Simulation summary

Q: What does DFT-PBE give for Hf1 O4 V1 [P-4m2] (remark: without LO-TO splitting)?
A: The top optical phonon is 683 cm-1.

Task: estimate the optB88-vdW result for chromium disulfide [P-3m1] (remark: without LO-TO splitting).
Answer: top optical phonon 330 cm-1

Task: estimate the DFT-PBE result for Ag3 Hg1 [Pm-3m] (remark: without LO-TO splitting).
Answer: top optical phonon 133 cm-1

Task: estimate the PET-OMat-S (machine-learned potential) result for Co5 Ni2 Pt3 [P3m1] (remark: without LO-TO splitting).
Answer: top optical phonon 291 cm-1

Q: What does PET-OMAD-S (machine-learned potential) give for Si3Ge7 [R3m] (remark: without LO-TO splitting)?
A: The top optical phonon is 391 cm-1.

Q: What does DFT-PBE give for a sheet of SnSe (remark: without LO-TO splitting)?
A: The top optical phonon is 193 cm-1.

Q: What does rev-vdW-DF2 give for Ga2 N3 Y1 [Immm] (remark: without LO-TO splitting)?
A: The top optical phonon is 580 cm-1.

Task: estimate the DFT-PBEsol result for CuAu-ordered silver indium diselenide (remark: without LO-TO splitting).
Answer: top optical phonon 204 cm-1
In the lab, AgInSe2 (I-42d) shows a highest zone-centre phonon of 219 cm⁻¹ (single crystal, polarised far-infrared reflectivity at room temperature).

Task: estimate the PET-OMat-S (machine-learned potential) result for Co2 Rh1 Ta1 [P4/mmm] (+0.75% biaxial strain in the (100) plane) (remark: without LO-TO splitting).
Answer: top optical phonon 241 cm-1

Task: estimate the DFT-PBE result for Pb2 S3 Sn1 [Immm] (+3% biaxial strain in the (001) plane) (remark: without LO-TO splitting).
Answer: top optical phonon 198 cm-1

Task: estimate the EAM (force field) result for Co5 Fe3 [Pmm2] (remark: without LO-TO splitting).
Answer: top optical phonon 306 cm-1

Task: estimate the PET-OMat-S (machine-learned potential) result for Ge1 Sc2 Se4 [I-4m2] (remark: without LO-TO splitting).
Answer: top optical phonon 252 cm-1

Q: What does MACE-MPA-0 (machine-learned potential) give for Co1 O6 Sc2 Zr1 [Fm-3m] (remark: without LO-TO splitting)?
A: The top optical phonon is 914 cm-1.

Task: estimate the LAK result for Al2PSb [R3m] (at 2 GPa) (remark: without LO-TO splitting).
Answer: top optical phonon 437 cm-1

Q: What does DFT-PBEsol give for lithium indate [P4_12_12] (remark: without LO-TO splitting)?
A: The top optical phonon is 622 cm-1.

Q: What does revPBE give for Hf2 K1 La1 S6 [P4/mmm] (remark: without LO-TO splitting)?
A: The top optical phonon is 424 cm-1.

Task: estimate the DFT-PBE result for As1 In3 P2 [Imm2] (remark: without LO-TO splitting).
Answer: top optical phonon 311 cm-1

Q: What does SevenNet-0 (machine-learned potential) give for bismuth(III) arsenate [I-4] (at 0.5 GPa) (remark: without LO-TO splitting)?
A: The top optical phonon is 774 cm-1.

Q: What does SevenNet-l3i5+D3(BJ) (machine-learned potential) give for HgS [P63mc] (remark: without LO-TO splitting)?
A: The top optical phonon is 290 cm-1.
In the lab, HgS (P3121) shows a highest zone-centre phonon of 342 cm⁻¹ (Raman and infrared spectroscopy).

Q: What does PBE+D3(BJ) give for As1 I4 Li1 [C2/m] (remark: without LO-TO splitting)?
A: The top optical phonon is 258 cm-1.

Task: estimate the DFT-r2SCAN result for Cd2STe [P3m1] (+2% biaxial strain in the (0001) plane) (remark: without LO-TO splitting).
Answer: top optical phonon 251 cm-1

Q: What does DFT-PBEsol give for Mg3 P4 Sb2 [P-43m] (+3.6% biaxial strain in the (001) plane, other dimensions held) (remark: without LO-TO splitting)?
A: The top optical phonon is 289 cm-1.

Q: What does MACE-MPA-0 (machine-learned potential) give for wurtzite CdSe [P63mc] (remark: without LO-TO splitting)?
A: The top optical phonon is 164 cm-1.

Task: estimate the PET-OMat-S (machine-learned potential) result for Co1 Ge1 Si1 [P-62m] (remark: without LO-TO splitting).
Answer: top optical phonon 302 cm-1